Computed values

Task: estimate the LDA (VWN) result for CoAg₂Al in P3m1, trigonal (remark: doubtful).
Answer: largest spin moment on one atom 0.979 μB

Task: estimate the PBE result for nickel chromate in Cmcm, orthorhombic (+1% [100] uniaxial strain, lateral dimensions fixed).
Answer: largest spin moment on one atom 1.489 μB

Task: estimate the PBE+U result for Na₃Cr₄O₈ in Pmmn, orthorhombic.
Answer: largest spin moment on one atom 2.850 μB

Q: What does PBE+U give for MgFeCr₄O₈ in Imm2, orthorhombic?
A: The largest spin moment on one atom is 3.710 μB.

Q: What does PBEsol give for BaMn₂Bi₂ in I4/mmm, tetragonal?
A: The largest spin moment on one atom is 3.700 μB.
As measured, BaMn2Bi2 (I4/mmm) has an ordered moment of 3.83 μB (for Mn, at 4 K, by neutron diffraction, on a single crystal).

Q: What does r²SCAN give for Na7Mn5O12 in C2?
A: The largest spin moment on one atom is 3.830 μB.

Q: What does r²SCAN give for NaAg3Fe4F12 in Pm?
A: The largest spin moment on one atom is 3.690 μB.

Q: What does PBE+U give for LiCuCoF₆ in Cmm2, orthorhombic?
A: The largest spin moment on one atom is 3.230 μB.

Q: What does HSE06 give for MnFCl in F-43m (remark: not the ground state)?
A: The largest spin moment on one atom is 4.621 μB.

Task: estimate the r²SCAN result for RbV₄O₁₀ in C2/m, monoclinic.
Answer: largest spin moment on one atom 0.430 μB

Q: What does RPBE+U give for a 2D sheet of Sr₂CoO₂I₂?
A: The largest spin moment on one atom is 2.692 μB.

Task: estimate the r²SCAN result for FeZnGeO4 in Pnma.
Answer: largest spin moment on one atom 3.660 μB